Calculated properties

When Sr4ZnCdBi4 (#8) (biaxial ε∥ = +2.4%, (001) plane) is calculated with PBE0 (remark: doubtful), the theoretical smallest direct gap is 0.842 eV.
We ran PET-MAD-S 1.6 (machine-learned potential) on Ru3Al5 (#25) and found that its VRH shear modulus G is 65.14 GPa, its isotropic Young's modulus in the Voigt–Reuss–Hill (VRH) scheme is 169.6 GPa, its Hill-averaged Poisson ratio is 0.302, its polycrystalline longitudinal sound velocity is 5.994 km/s, its polycrystalline transverse sound velocity is 3.191 km/s and its Debye temperature from elastic constants is 438.2 K.
When GaAlO3 (#31) is calculated with LDA, the theoretical bandgap is 2.52 eV. Measurements on GaAlO3 (alloy, R-3c) find a band gap of 6.45 eV (film, XPS energy-loss onset).
When NaHgSbSe4 (I-4) is calculated with HSE06, the wavenumber of the lowest-lying optical phonon at the Brillouin zone centre (negative if imaginary) is 26.12 cm⁻¹.